formula & symmetry & case & experimental value & theory & result \\
\hline
Li2LaSbTe3S & Pm & - & - & GGA-PBEsol & calculated smallest direct gap 1.400 eV \\
HgCdSeTe & No. 156 & +1.2% uniaxial strain along [1-100] & - & Stillinger-Weber (force field) & energy relative to the unstrained cell 0.753 meV/atom; uniaxial stress, positive in tension 0.659 GPa \\
Cd$_2$GeTe$_4$ & No. 121 & - & - & GGA-PBEsol & elastic Debye temperature 146.8 K \\
VPt$_2$SSe$_5$ & No. 156 & no spin & - & mBEEF & density of states within about 0.4 eV of the Fermi level 0.467 states/eV per atom \\
Ta$_4$Fe$_3$ & No. 191 & - & - & MACE-MPA-0 (machine-learned potential) & formation energy -0.15 eV/atom \\
monoclinic Ba$_2$BiTaO$_6$ & - & -4.5% uniaxial strain along [010], other dimensions held & - & r²SCAN & uniaxial stress, positive in tension -11.04 GPa \\
AlB2-type ZrB$_2$ & No. 191 & -3% uniaxial strain along [1-100] & - & SOGGA & calculated band gap 0.00 eV \\
InN & No. 136 & -1.5% biaxial strain in the (001) plane & - & TM & energy relative to the unstrained cell 3.206 meV/atom; mean in-plane stress, positive in tension -2.029 GPa \\
Zr$_5$Ga$_2$C$_3$ & No. 166 & - & - & HSE & calculated band gap 0.00 eV \\
Ti3Pt2NiSi3 & Cc & - & - & GGA-PBEsol & hole mass (harmonic mean over directions) 1.004 m_e; energy relative to the Imm2 order 0.199 meV/atom \\
zircon-type LuAsO$_4$ & - & - & volume = 12.53 Å³/atom (diffraction) & r²SCAN & volume 12.7 Å³/atom \\
NpSi$_2$ & No. 15 & +4.5% biaxial strain in the (001) plane & unstrained NpSi2 (ThSi2 type, I41/amd): density = 9.03 g/cm³ (X-ray) & GGA-PBEsol & lattice constant a 5.734 Å; lattice constant b 5.728 Å; lattice constant c 7.345 Å; density 8.738 g/cm³; mean distance to the nearest neighbour 2.535 Å; shortest distance from Np to its first shell of neighbours 3.019 Å \\
ScNbF$_8$ & No. 38 & - & - & HSE06+D3 & density 3.977 g/cm³; mean distance to the nearest neighbour 1.944 Å; lattice constant a 6.961 Å; lattice constant b 6.240 Å; lattice constant c 5.573 Å; mean distance from the Sc site to its 6 nearest neighbours 2.078 Å \\
CoFCl & P21/m & spins up-down-up-down & - & LDA & magnetic moment 0.00 μB/atom \\
CsCoCl3 & P63/mmc & +0.75% biaxial strain in the (0001) plane & unstrained CsCoCl3 (P63/mmc): volume = 27.09 Å³/atom (diffraction) & MACE-MPA-0 (machine-learned potential) & volume 28.7 Å³/atom \\
Cd5 S1 Se1 Te3 & Cm, no. 8 & +1.5% biaxial strain in the (001) plane & - & BEEF-vdW & calculated smallest direct gap 0.447 eV \\